Computed values

CrO(OH) (P4_1, no. 76) by r²SCAN+rVV10 → average volume per atom 8.6 Å³ per atom [measured: CrO(OH) (Pmn21): volume = 7.70 Å³/atom (diffraction)]
Cs12Cu11O12 (C2, no. 5) by r²SCAN → average volume per atom 25.9 Å³ per atom
SrI2 (Pnma, no. 62) by r²SCAN+rVV10 → average volume per atom 42.3 Å³ per atom [measured: volume = 42.38 Å³/atom (diffraction)]
Mn3GaAs (P4/nmm, no. 129) by GGA-PBE → average volume per atom 13.8 Å³ per atom
ScU2B3N3 (Cmcm) by r²SCAN → average volume per atom 11.2 Å³ per atom
GdRhBe (Pnma) by GGA-PBE → average volume per atom 17.2 Å³ per atom
Gd3Co13Ni2 (P6/mmm, no. 191) by r²SCAN → average volume per atom 13.8 Å³ per atom
CrTaCl7 (P4_2/mmc, no. 131) by r²SCAN+rVV10 → average volume per atom 27.0 Å³ per atom
NaCoZr2F11 (C2/m, no. 12) by r²SCAN+U → average volume per atom 14.3 Å³ per atom [measured: volume = 13.98 Å³/atom (293 K, diffraction)]
CuAuO2 (R-3m, no. 166) by r²SCAN → average volume per atom 11.8 Å³ per atom
Sc2Te3 (R-3m, no. 166) by r²SCAN+rVV10 → average volume per atom 30.0 Å³ per atom [measured: Sc2Te3 (Fddd): volume = 29.41 Å³/atom (298 K, diffraction)]
KNaMnI4 (P-4, no. 81) by r²SCAN → average volume per atom 44.4 Å³ per atom
Ba2CoSbO6 (P-6m2) by r²SCAN+U → average volume per atom 13.7 Å³ per atom
AlCrO3 (P2_1/m, no. 11) by r²SCAN+U → average volume per atom 10.6 Å³ per atom
LaCdAlS4 (I-4, no. 82) by HSEsol → average volume per atom 22.5 Å³ per atom
TlZnBr4 (P-3, no. 147) by r²SCAN+rVV10 → average volume per atom 30.0 Å³ per atom
Na2Ta3Se9 (Pm), no spin by r²SCAN → average volume per atom 26.9 Å³ per atom
AgMnF3 (R-3c, no. 167) by r²SCAN+U → average volume per atom 13.5 Å³ per atom
K2CuNiF6 (I4/mmm) by r²SCAN+U → average volume per atom 13.1 Å³ per atom
BiAl2AsO6 (P-1, no. 2) by r²SCAN+rVV10 → average volume per atom 13.1 Å³ per atom
Tl3Ca2La3S8 (R-3m, no. 166) by r²SCAN → average volume per atom 27.9 Å³ per atom
RhTe6Br3 (R-3c) by r²SCAN+rVV10 → average volume per atom 30.9 Å³ per atom
CeRhSi (P2_13, no. 198) by r²SCAN → average volume per atom 21.1 Å³ per atom
Lu4BiO4I (Cmmm, no. 65) by optB86b-vdW → average volume per atom 18.5 Å³ per atom